DFT results

| Formula | Symmetry | System | observed | Functional | Remark | Result |
|---|---|---|---|---|---|---|
| HfCdN2 | I41/amd | - | - | DFT-PBEsol | without LO-TO splitting | highest Γ-point phonon frequency 515 cm^-1 |
| TiV3C4 | Cmmm | - | - | DFT-HSE06 | - | E_f -0.69 eV per atom |
| Zn3CdBe4S8 | P3m1 | - | - | DFT-PBEsol | - | elastic tensor component C13 46.34 GPa; elastic tensor component C33 188.4 GPa; elastic tensor component C44 33.50 GPa; polycrystalline Poisson's ratio ν (Hill average) 0.289; polycrystalline P-wave velocity 6.102 km/s; aggregate shear-wave velocity VS 3.322 km/s |
| Pd2HfSr | P4/mmm | - | - | SevenNet-l3i5 (machine-learned potential) | - | elastic tensor component C44 12.46 GPa; polycrystalline Poisson's ratio ν (Hill average) 0.387; polycrystalline P-wave velocity 3.369 km/s; aggregate shear-wave velocity VS 1.446 km/s; Debye temperature from elastic constants 173.9 K |
| Ba4TeSI2 | P2/m | - | - | DFT-HSE06 | - | minimum optical phonon frequency ω_min at the Γ point (imaginary modes negative) 45.29 cm^-1 |
| Si2CN4 | Aea2 | [001], [100] shear strain component = +2.25% | - | DFT-HSE06 | - | calculated min. direct gap 5.821 eV |
| InSc2N3 | P2/m | - | - | DFT-r2SCAN | - | modulus of rigidity (Hill average) 135.4 GPa; aggregate Young's modulus Y (VRH) 332.2 GPa; polycrystalline Poisson's ratio ν (Hill average) 0.227; polycrystalline P-wave velocity 8.169 km/s; aggregate shear-wave velocity VS 4.855 km/s |
| Ti2SiC | P4/mmm | -0.5% uniaxial strain along [100] | - | DFT-r2SCAN | - | unit-cell edge length c 4.768 angstrom; crystal density 4.254 g cm⁻³; average distance from each atom to its closest neighbor 2.358 angstrom; minimum first-shell coordination distance d_min of C 2.358 angstrom; largest C–ligand distance in the first coordination shell 2.384 angstrom; ⟨ε⊥⟩ 0.128 % |
| SrCuGe3 | I4mm | - | - | vdW-DF2 | - | E_f -0.27 eV per atom |
| HgCd2ZnS4 | P-42m | - | - | PET-OMat-S (machine-learned potential) | - | average volume per atom 24.7 Å3/atom |
| In2SrI4 | C2/m | under an applied pressure of 1 GPa | - | DFT-r2SCAN | without LO-TO splitting | highest Γ-point phonon frequency 137 cm^-1 |
| NICl | P-1 | - | - | DD-RSH-CAM | - | calculated band gap Eg 3.58 eV |
| SnPb2S3 | Immm | +1.5% biaxial strain parallel to (010) | - | SCAN | - | calculated band gap Eg 0.25 eV |
| Zn2AuCaSi | I4mm | -3.6% axial strain in the [100] direction | - | DFT-HSE06 | without LO-TO splitting | highest Γ-point phonon frequency 332 cm^-1 |
| InTlK2Cl8 | I-4 | - | - | DFT-r2SCAN | - | average volume per atom 30.5 Å3/atom |
| AlBi2Ca2BO8 | Cm | - | - | r²SCAN-L | - | calculated band gap Eg 2.96 eV |
| Sr3BaN4Cl2 | P1 | - | - | PET-OMAD-S (machine-learned potential) | - | bulk modulus K 42 GPa |
| GaLi2BS4 | I-4 | in the Li2ScBS4 lattice | - | DFT-r2SCAN | - | calculated band gap Eg 3.72 eV |
| Sn7InPt4 | P-43m | - | - | DFT-r2SCAN | - | modulus of rigidity (Hill average) 33.90 GPa; aggregate Young's modulus Y (VRH) 91.95 GPa; max. Γ phonon freq. (computed cell) 178.5 cm^-1; polycrystalline Poisson's ratio ν (Hill average) 0.356; polycrystalline P-wave velocity 3.781 km/s; aggregate shear-wave velocity VS 1.787 km/s |
| CaIn2O4 (calcium indate) | Fd-3m | -1.2% biaxial strain parallel to (001) | - | DFT-PBEsol | - | average volume per atom 14.1 Å3/atom |
| NbS2 (niobium disulfide) | R-3m | under an applied pressure of 0.5 GPa | - | rVV10 | - | minimum optical phonon frequency ω_min at the Γ point (imaginary modes negative) 204.1 cm^-1 |
| GaZn5 | P-6m2 | - | - | DFT-HSE06 | - | calculated band gap Eg 0.00 eV |
| NiZrF6 | Fm-3m | -1.5% biaxial strain in the (001) plane | - | PET-OMat-S (machine-learned potential) | - | average volume per atom 16.1 Å3/atom |
| NaKTl2Br4 | Cmmm | - | - | DFT-r2SCAN | - | static dielectric constant κ 11.0 |
| ordered MgTe0.25Se0.75 | Pm-3m | - | - | DFT-r2SCAN | - | average volume per atom 22.0 Å3/atom |
| Au2CS3 | P21/m | - | - | HSE06+D3(BJ) | - | E_f 0.15 eV per atom |
| TiMoAu | P4/nmm | - | - | SevenNet-0 (machine-learned potential) | - | average volume per atom 16.5 Å3/atom |
| RuLiBr6 | R-3 | - | - | TASK | not the ground state | calculated band gap Eg 0.32 eV |
| PdNi2O4 | Cmmm | - | - | r²SCAN+rVV10 | - | maximum local spin moment 1.618 μ_B |
| MgO2 | Pa-3 | -1% biaxial strain in the (001) plane | MgO2 (Pa-3): optical gap 4.41 eV (nanostructure, UV-Vis absorption) | GW (G0W0 from HSE06) | - | calculated band gap Eg 8.51 eV |
| CdBe2Mg3Te6 | Cm | - | - | TPSS | - | calculated band gap Eg 2.38 eV |
| Sc3S4 | I4/mmm | -0.8% biaxial strain parallel to (100) | - | DFT-HSE06 | - | calculated band gap Eg 0.00 eV |